| Crystal | Space group | System | Method | Remark | Result | measured |
|---|---|---|---|---|---|---|
| MgTe (magnesium telluride) | R3̄m, rhombohedral | under biaxial strain of -0.5% in the (0001) plane | HSE06+D3(BJ) | without LO-TO splitting | top optical phonon 277 cm-1 | - |
| PtNiCu₆ | P4/mmm, tetragonal | - | r2SCAN+rVV10 | - | density of states within about 0.2 eV of the Fermi level 0.501 states/eV per atom | - |
| CoZnSn₂O₆ | R3, rhombohedral | - | BEEF-vdW | - | volume 12.0 Å³/atom | - |
| WSnS₂Te₂ | C2, monoclinic | - | B3LYP | - | theoretical smallest direct gap 2.231 eV | - |
| SnZnSe₂ | R3m, rhombohedral | at 1 GPa | r2SCAN+rVV10 | without LO-TO splitting | top optical phonon 251 cm-1 | - |
| AgAuAl₂Se₄ | I4̄, tetragonal | at the lattice parameters of AgAuGa₂Se₄ | HISS | - | theoretical smallest direct gap 2.165 eV | - |
| La₂W₄SiGe₃C₂ | I4mm, tetragonal | uniaxial strain ∥ [110]: -0.8% | DFT-r2SCAN | without LO-TO splitting | top optical phonon 759 cm-1 | - |
| Nb₃Bi | Pm3̄n, cubic | - | r2SCAN+rVV10 | - | volume 19.0 Å³/atom | - |
| Cs₂AlBr₅ | P4/mmm, tetragonal | - | DFT-PBEsol | - | elastic constant C33 37.45 GPa; elastic constant C44 6.96 GPa; Poisson's ratio (Hill average) 0.247; longitudinal speed of sound in a polycrystal 2.306 km/s; transverse speed of sound in a polycrystal 1.337 km/s; elastic Debye temperature 132.4 K | - |
| Y6AlGaCN | F-43m | - | DFT-r2SCAN | - | density 4.891 g/cm³; mean distance to the nearest neighbour 2.601 Å; lattice constant a 9.623 Å; mean distance from N to its 6 nearest neighbours 2.399 Å; mean distance from C to its 6 nearest neighbours 2.412 Å | - |
| Eu2CdBi2 | Cmc21 | - | HSE12s | doubtful: it relaxed to a cell whose proportions differ from the given one's by over 8% | largest spin moment on one atom 7.016 μB | - |
| B₄P₂AsSb | R3m, rhombohedral | - | DFT-HSE06 | - | theoretical smallest direct gap 2.362 eV | - |
| RuSi (ruthenium monosilicide) | Pnma, orthorhombic | - | MS-B86bl | - | theoretical band gap 0.00 eV | RuSi (P213): band gap = 0.26 eV (electrical transport) |
| Mo2Al3 | C2/m | - | r2SCAN+SOC | - | density of states within about 0.2 eV of the Fermi level 0.612 states/eV per atom | - |
| Ti₃S₂Te₄ | P3m1, trigonal | at 4 GPa | DFT (LDA) | - | density of states within about 0.2 eV of the Fermi level 0.453 states/eV per atom | - |
| RbAlSi | P6̄m2, hexagonal | - | PET-OMAD-S (machine-learned potential) | - | lowest optical phonon at the zone centre (negative if imaginary) 91.61 cm⁻¹; mean lattice thermal conductivity at 300 K 3.603 W/(m K); lattice thermal conductivity across the c axis at 300 K 4.997 W/(m K); lattice thermal conductivity along the c axis at 300 K 0.815 W/(m K); mean lattice thermal conductivity at 300 K with a single isotope of each element 3.629 W/(m K) | - |